r2SCAN+D3(BJ) gives RbTe₂Se₆ (R-3m, no. 166) (under 1 GPa) a density of states within about 0.4 eV of the Fermi energy of 0.452 states/eV per atom.
DFT (LDA) gives manganese ditelluride (Pa-3, no. 205) a density of states within about 0.4 eV of the Fermi energy of 0.943 states/eV per atom, a spin polarization P close to the Fermi level of -79.67 % and a largest atomic spin magnetic moment of 1.119 μB. Measurements on it find an ordered moment of 4.28 μB (for Mn, at 4 K).
DFT-PBE predicts that HfNbC2 (Pmmn) has a density of states within about 0.4 eV of the Fermi energy of 0.300 states/eV per atom.
DFT-PBE predicts that CoWP (cobalt tungsten phosphide) (Pnma, no. 62) (+3% equibiaxial strain in (001), other strain components zero) has a density of states within about 0.4 eV of the Fermi energy of 0.646 states/eV per atom, an E_strained − E_unstrained of 37.22 meV per atom and a ⟨σ∥⟩ (tension positive) of 15.25 GPa.
DFT (LDA) gives intermetallic Ag₅Cu₂Sn₅ (P3m1, no. 156) a density of states within about 0.4 eV of the Fermi energy of 0.402 states/eV per atom.
DFT-r2SCAN gives Ti₂CN (Cmmm, no. 65) (shear strain of +1.5% between the [100] and [010] directions) a density of states within about 0.4 eV of the Fermi energy of 0.294 states/eV per atom, an E_strained − E_unstrained of 1.497 meV per atom and a shear stress of 3.268 GPa.
DFT-r2SCAN predicts that HfTaMoC3 (P-3m1) (at 5 GPa) has a density of states within about 0.4 eV of the Fermi energy of 0.330 states/eV per atom.
DFT-r2SCAN gives HfNbTi₂O₈ (hafnium niobium titanium oxide) (Pmmm, no. 47) (biaxially strained by +2% in the (100) plane) (remark: doubtful) a density of states within about 0.4 eV of the Fermi energy of 0.245 states/eV per atom and a spin polarization P close to the Fermi level of 56.72 %.
DFT-PBE predicts that MgNiCr₄O₈ (magnesium nickel chromium oxide) (F-43m, no. 216) (biaxially strained by +1.2% in the (111) plane) (remark: doubtful) has a density of states within about 0.4 eV of the Fermi energy of 0.591 states/eV per atom and a spin polarization P close to the Fermi level of 19.67 %.
DFT (LDA) gives B2 MnNi (Pm-3m) (remark: not the ground state) a density of states within about 0.4 eV of the Fermi energy of 0.952 states/eV per atom and a largest atomic spin magnetic moment of 3.182 μB.
DFT-r2SCAN gives lautite (CuAsS) (Pnma, no. 62) a density of states within about 0.4 eV of the Fermi energy of 0.071 states/eV per atom.
PBE+D3 gives AuHg₃O₂ (gold mercury oxide) (Pmma, no. 51) a density of states within about 0.4 eV of the Fermi energy of 0.342 states/eV per atom.
optB88-vdW predicts that WMo₂ReSe₈ (tungsten molybdenum rhenium selenide) (Pmm2, no. 25) (biaxially strained by +2% in the (010) plane) has a density of states within about 0.4 eV of the Fermi energy of 0.275 states/eV per atom, an E_strained − E_unstrained of 8.030 meV per atom and a ⟨σ∥⟩ (tension positive) of 2.836 GPa.
WC gives Ta3Nb4N7 (I4/mmm) (I4/mmm order with 38% unlike pairs) a density of states within about 0.4 eV of the Fermi energy of 0.461 states/eV per atom.
DFT-PBE gives NaNbO₂ (sodium niobium oxide) (P-3m1, no. 164) a density of states within about 0.4 eV of the Fermi energy of 0.477 states/eV per atom and a ΔE relative to the P63/mmc configuration of 575.5 meV per atom.
r2SCAN+rVV10 predicts that SnCdSSe (Pmc2₁, no. 26) (at the lattice parameters of SnGeSSe) has a density of states within about 0.4 eV of the Fermi energy of 0.160 states/eV per atom.
DFT-PBE gives CuZnO₂ (copper zinc oxide) (P4/nmm, no. 129) a density of states within about 0.4 eV of the Fermi energy of 0.295 states/eV per atom.
PBE+D3(BJ) predicts that Ta₃NbS₇Se (P3m1, no. 156) (biaxially strained by -1.5% in the (0001) plane) (remark: doubtful) has a density of states within about 0.4 eV of the Fermi energy of 0.639 states/eV per atom.
DFT-PBE gives TiW2NbS8 (P3m1) (+2% biaxial strain in the (0001) plane, other dimensions held) a density of states within about 0.4 eV of the Fermi energy of 0.306 states/eV per atom.
DFT-PBE gives NbZr5N6 (C2/m) a density of states within about 0.4 eV of the Fermi energy of 0.358 states/eV per atom.
PBE+D3(BJ) predicts that NbWMo₂Se₈ (niobium tungsten molybdenum selenide) (Pmm2, no. 25) (remark: doubtful) has a density of states within about 0.4 eV of the Fermi energy of 0.282 states/eV per atom.
DFT-PBEsol gives Ba2Mn2Sb2O (P63/mmc) (remark: not the ground state) a density of states within about 0.4 eV of the Fermi energy of 0.418 states/eV per atom, a spin polarization P close to the Fermi level of -24.00 % and a largest atomic spin magnetic moment of 3.495 μB.
GFN1-xTB (tight binding) gives NbW₂MoSe₈ (niobium tungsten molybdenum selenide) (Pmm2, no. 25) (uniaxial strain ε = -3.6% along [001]) (remark: doubtful: the average over energy may be far from the value at the Fermi level itself, and can even change the other way) a density of states within about 0.4 eV of the Fermi energy of 0.319 states/eV per atom.
DFT-r2SCAN predicts that Hf₃NbO₈ (hafnium niobium oxide) (Amm2, no. 38) (biaxially strained by +2.25% in the (001) plane) (remark: doubtful) has a density of states within about 0.4 eV of the Fermi energy of 0.295 states/eV per atom.